Calculated properties

DFT-r2SCAN run on cubic KPtPb (P213) finished: volume = 32.7 Å³/atom
DFT-r2SCAN run on monoclinic AgTcO(PO4) (C2/c) finished: volume = 12.0 Å³/atom
DFT-r2SCAN run on orthorhombic AgHCl3 (Pnma) finished: volume = 22.1 Å³/atom
DFT-r2SCAN run on monoclinic KPrPdO3 (C2/m) finished: volume = 15.8 Å³/atom; vs expt.: volume 15.59 Å³/atom (294 K, diffraction)
DFT-r2SCAN run on orthorhombic LiBeF3 (Pnma) finished: volume = 7.6 Å³/atom
DFT-r2SCAN run on LaMn3Ni3 (P63/mmc) finished: volume = 15.5 Å³/atom
DFT-r2SCAN run on rhombohedral La3Ir2 (R-3) finished: volume = 26.7 Å³/atom
r²SCAN+U run on rhombohedral V3F8 (R-3) finished: volume = 12.0 Å³/atom
DFT-r2SCAN run on Nb (Im-3m) finished: volume = 18.0 Å³/atom; vs expt.: volume 17.98 Å³/atom (diffraction)
DFT-r2SCAN run on orthorhombic CsAuSe (Cmcm) finished: volume = 36.8 Å³/atom; vs expt.: volume 35.34 Å³/atom (diffraction)
r²SCAN+rVV10 run on tetragonal Cs2CuAlCl6 (I-42m) finished: volume = 34.7 Å³/atom
DFT-r2SCAN run on tetragonal GdPt2Si2 (P4/nmm) finished: volume = 17.3 Å³/atom; vs expt.: volume 17.17 Å³/atom (diffraction)
DFT-PBE run on MnRhAs (F-43m) finished: volume = 16.5 Å³/atom; vs expt.: MnRhAs (P-62m): volume 15.02 Å³/atom (diffraction)
r²SCAN+rVV10 run on Na2HfS3 (C2/m) finished: volume = 20.4 Å³/atom
r²SCAN+rVV10 run on Ag2S3O10 (C2) finished: volume = 13.4 Å³/atom
DFT-r2SCAN run on tetragonal Ba2LaCuTiO7 (I4mm) finished: volume = 13.7 Å³/atom